Relaxed structures from a DFT study of 3C-SiC (F-43m) with Tl on 6.25% of the C sites (3.0×10²¹ cm⁻³); periodic array of neutral dopants, at the undoped r2SCAN lattice

They can include metastable forms, forms that only their symmetry keeps from distorting, and reference structures, such as a clean host or a free molecule. Many lattices were held, and may come from another functional.

A doped cell (TlSi16C15), relaxed in r2SCAN on the undoped crystal's lattice:
{"group": "I-43m", "cell": {"a": 8.713}, "sites": [["C", "6b", 0, 0, 0.5], ["C", "24g", 0.0007, 0.2572, 0.2572], ["Si", "8c", 0.1529, 0.1529, 0.8471], ["Si", "24g", 0.1218, 0.1218, 0.3755], ["Tl", "2a", 0, 0, 0]]}
